PET-OMat-S (machine-learned potential) predicts that B3AlP2As2 (R3m, #160) has a Voigt–Reuss–Hill shear modulus of 64.63 GPa, a Young's modulus (Voigt–Reuss–Hill average) of 161.4 GPa, an elastic constant C11 of 186.0 GPa, an elastic constant C12 of 24.96 GPa, an elastic constant C13 of 84.27 GPa and an elastic constant C33 of 244.2 GPa.
optB88-vdW predicts that HgSnAsBi (R3m) (at 4 GPa) has a cell volume per atom of 32.1 Å³ per atom.
revTPSS gives YCr6Ge6 (P6/mmm, #191) (+1% uniaxial deformation along [0001]) a DOS within ~0.4 eV of EF of 0.741 states/eV per atom.
HSE06@PBE gives BaCdAs2O7 (P-1) a calculated minimum vertical band gap of 4.449 eV.
rVV10 predicts that Sn4Ge4Te9S3 (P1) (-4.5% uniaxial strain along [100], other dimensions held) (remark: doubtful: the gap is so narrow that the bands may be inverted) has an average electron effective mass of 0.19 m₀.
DFT (PBEsol) gives MnFeCo2Ni4 (C2/m) (-3.6% uniaxial strain along [001]) an a-axis length of 8.569 Å, a cell length b of 4.911 Å, a lattice constant c of 4.774 Å, a density of 9.212 g/cm^3, an avg. NN distance rNN of 2.387 Å and a smallest first-neighbour distance of manganese of 2.387 Å.
DFT (PBE) gives SnSi3Ge4 (P3m1, #156) an a-axis length of 4.052 Å, a lattice constant c of 13.38 Å, a density of 4.309 g/cm^3 and an avg. NN distance rNN of 2.450 Å.
MACE-MPA-0 (machine-learned potential) predicts that CsYOS (Pmm2, #25) has a cell volume per atom of 30.8 Å³ per atom.
DFT (PBE) predicts that TaRuCoAl (P4mm) (remark: doubtful) has an unscreened plasma frequency along c of 1.902 eV and a c-axis resistivity–mean free path product of 51.03 10⁻¹⁶ Ω m².
MACE-MPA-0 (machine-learned potential) gives TiW (Cmmm, #65) a ΔHf of -0.02 eV/atom.
DFT-LDA predicts that MnHgSSe (R3m, #160) (remark: not the ground state) has a total magnetic moment per atom of 1.20 μB/atom.
DFT (PBE) gives Zn2SeTe (P-4m2, #115) (remark: doubtful) a static dielectric constant of 11.9.
PET-MAD-S 1.6 (machine-learned potential) gives cubic Cu3N a lowest zone-center optical phonon frequency (negative if imaginary) of 89.51 1/cm.
SevenNet-l3i5 (machine-learned potential) predicts that LaRu3GeSi (P63/mmc, #194) has a cell volume per atom of 17.5 Å³ per atom.
r2SCAN meta-GGA predicts that CdHg2SeTe2 (P3m1) has a cell volume per atom of 33.5 Å³ per atom.
r2SCAN+D3(BJ)-ATM gives In5ScN6 (P31m, #157) a mh* (harmonic average over directions) of 0.430 m₀.
MACE-MPA-0 (machine-learned potential) predicts that LaAlPAs (P3m1, #156) (using the InAlPAs cell parameters) has a lowest zone-center optical phonon frequency (negative if imaginary) of -58.81 1/cm.
DFT (PBEsol) predicts that a 2D sheet of MnCrO4 (remark: doubtful) has a total magnetic moment per atom of 0.83 μB/atom.
MACE-MPA-0 (machine-learned potential) predicts that HfCr2N3 (I4/mmm, #139) has a Voigt–Reuss–Hill shear modulus of 62.20 GPa, a Young's modulus (Voigt–Reuss–Hill average) of 167.1 GPa, an elastic constant C11 of 358.4 GPa, an elastic constant C12 of 193.0 GPa, an elastic constant C13 of 134.0 GPa and an elastic constant C33 of 158.5 GPa.
DFT-LDA gives Pt2InP (Pmn21, #31) (-1% uniaxial deformation along [001]) a calculated band gap of 0.00 eV.
PBE+D3 gives GaAl3O6 (R32, #155) (ordered R32 structure with 38% unlike-atom pairs) (remark: doubtful: it includes the strain energy of another functional's geometry) a ΔHf of -2.77 eV/atom.
LAK predicts that Ni3Cu3Sn2 (Amm2, #38) has a calculated band gap of 0.00 eV.
In experiments on unstrained LaAlO3 (perovskite, R-3c), the band gap is 5.6 eV. r2SCAN meta-GGA predicts that cubic LaAlO3 (-1.5% uniaxial deformation along [111]) has a calculated band gap of 4.01 eV.
DFT-LDA predicts that Hf5CN4 (R-3m) has an a-axis length of 3.179 Å, a lattice constant c of 38.78 Å, a density of 14.10 g/cm^3, an avg. NN distance rNN of 2.236 Å, a smallest first-neighbour distance of carbon of 2.243 Å and a longest C bond length in the first coordination shell of 2.243 Å.
SCAN gives NiAs-type TiSb (+3% uniaxial deformation along [0001]) a DOS within ~0.2 eV of EF of 0.886 states/eV per atom and an average Fermi velocity of 2.752 10⁵ m/s.
Measurements on Te (P3221) find a band gap of 0.33 eV. GW (G0W0@PBEsol) gives trigonal Te a calculated minimum vertical band gap of 0.455 eV.
As measured, Pt3Fe (Pm-3m) has a volume of 14.42 Å³/atom (diffraction). SevenNet-0 (machine-learned potential) gives L12 Pt3Fe (remark: not the ground state) a cell volume per atom of 14.6 Å³ per atom.
When Pb2MoO5 (C2/m) is measured, the band gap is 4.25 eV (single crystal, optical absorption edge). HSE06@PBE predicts that lanarkite-type Pb2MoO5 has a calculated band gap of 3.86 eV.
HSE06@PBE predicts that ZrSnSe4 (P-3m1, #164) has a calculated minimum vertical band gap of 1.656 eV.
DFT (PBE) gives HfWO5 (Pc, #7) a density of 7.388 g/cm^3, an avg. NN distance rNN of 1.892 Å, an a-axis length of 3.890 Å, a cell length b of 3.893 Å, a lattice constant c of 13.34 Å and a β (conventional cell) of 100.2 deg.
SCAN predicts that K2Be2AsSb (P-6m2, #187) has an average electron effective mass of 0.47 m₀.
MACE-MPA-0 (machine-learned potential) gives CoCu (R-3m) a Voigt–Reuss–Hill shear modulus of 76.98 GPa, a Young's modulus (Voigt–Reuss–Hill average) of 201.4 GPa, a relative energy vs. the P-6m2 polymorph of -15.04 meV/atom, a Poisson's ratio (Voigt–Reuss–Hill average) of 0.308, a longitudinal sound speed in the polycrystalline material of 5.591 km s⁻¹ and a S-wave velocity of the polycrystalline material of 2.944 km s⁻¹.